Task: estimate the HSE06 result for Ca2ZnNi2 [Immm] (on the lattice of Ca2MgNi2).
Answer: lowest zone-center optical phonon frequency (negative if imaginary) 62.69 1/cm

Q: What does PET-OMAD-S (machine-learned potential) give for CaLuS2 [P63/mmc]?
A: The lowest zone-center optical phonon frequency (negative if imaginary) is 50.55 1/cm.

Q: What does r2SCAN give for ZnHfO<sub>3</sub> [Pnma, orthorhombic]?
A: The lowest zone-center optical phonon frequency (negative if imaginary) is -39.76 1/cm, the average ε<sub>∞</sub> is 4.596 and the long-wavelength index of refraction (isotropic average) is 2.144.

Q: What does PET-OMat-S (machine-learned potential) give for NiSiGe [Pmn2<sub>1</sub>, orthorhombic]?
A: The lowest zone-center optical phonon frequency (negative if imaginary) is 56.17 1/cm.

Task: estimate the r²SCAN+D4 result for Cs<sub>4</sub>KCuO<sub>2</sub>Te [P4/mmm, tetragonal].
Answer: lowest zone-center optical phonon frequency (negative if imaginary) 21.63 1/cm

Task: estimate the PBEsol result for C40 chromium disilicide [P6<sub>2</sub>22, hexagonal] (at 5 GPa).
Answer: lowest zone-center optical phonon frequency (negative if imaginary) 208.0 1/cm, lattice thermal conductivity (κ<sub>xx</sub> + κ<sub>yy</sub> + κ<sub>zz</sub>)/3 at 300 K 28.79 W m-1 K-1, κ<sub>L</sub> (⊥ c, 300 K) 26.26 W m-1 K-1, c-axis component of the lattice thermal conductivity tensor at 300 K 33.87 W m-1 K-1 and average lattice thermal conductivity of the isotopically pure crystal at 300 K 30.57 W m-1 K-1
Measurements on CrSi2 (P6222) at ambient pressure find a thermal conductivity of 6.28 W/(m K), a thermal conductivity of 10.5 W/(m K) (single crystal, in the basal plane, 300 K, less the electrons' part) and a thermal conductivity of 14.5 W/(m K) (single crystal, along c, 300 K, less the electrons' part).

Task: estimate the PET-MAD-S 1.6 (machine-learned potential) result for Cs<sub>2</sub>KAt<sub>3</sub> [P-3m1, trigonal] (remark: doubtful: it relaxed to a cell whose proportions differ from the given one's by over 8%).
Answer: lowest zone-center optical phonon frequency (negative if imaginary) 24.64 1/cm

Task: estimate the r²SCAN+D3(BJ) result for bismuthinite (bismuth sulfide) (+0.75% biaxial strain in the (100) plane).
Answer: lowest zone-center optical phonon frequency (negative if imaginary) 17.74 1/cm

Task: estimate the vdW-DF-cx result for TiIrP [F-43m] (at 2 GPa).
Answer: lowest zone-center optical phonon frequency (negative if imaginary) 265.5 1/cm

Task: estimate the HSE12s result for CaNiPdSi<sub>2</sub> [I-4m2, tetragonal].
Answer: lowest zone-center optical phonon frequency (negative if imaginary) 128.1 1/cm

Task: estimate the HSE06 result for FrScS2 [P63/mmc] (on the lattice of FrScSe2).
Answer: lowest zone-center optical phonon frequency (negative if imaginary) 27.09 1/cm

Task: estimate the r2SCAN result for SrZnB2O5 [C2].
Answer: lowest zone-center optical phonon frequency (negative if imaginary) 104.9 1/cm, average ε<sub>∞</sub> 2.878 and long-wavelength index of refraction (isotropic average) 1.696